LDA+SOC predicts that LaFeO3 (R-3c) has a density of electronic states g(E) within roughly 0.2 eV on either side of the Fermi level of 0.633 states/eV per atom, a maximum local spin moment of 2.311 μ_B and a maximum on-site orbital magnetic moment (absolute value) of 0.063 μ_B. Experimentally, LaFeO3 (Pnma) has an ordered moment of 4 μB (for Fe, 290 K, neutron powder diffraction).
HSE06 gives a neutral Cr vacancy in TaWCr4 (F-43m) (24-atom cell, from the pure elements) (remark: doubtful: it includes the strain energy of another functional's geometry) a ΔE_f of 1.40 eV.
LDA predicts that a neutral Ge vacancy (V_Ge) in MgY₂GeO₆ (R3̄, #148) (40-atom cell, from the pure elements) (remark: doubtful: it includes the strain energy of another functional's geometry) has a ΔE_f of 11.23 eV.
r²SCAN+D3(BJ) gives a substitutional As impurity at the S site (As_S) (site 5 of 5) in Hf₂Zr₂S₅Se₃ (P3m1, #156) (1 in 15) a lattice parameter a of 3.707 Å, a c of 23.80 Å, a ⟨d⟩ from the doped site to its 3 NNs of 2.673 Å and an atomic volume change ΔΩ/Ω_0 of 0.093 %.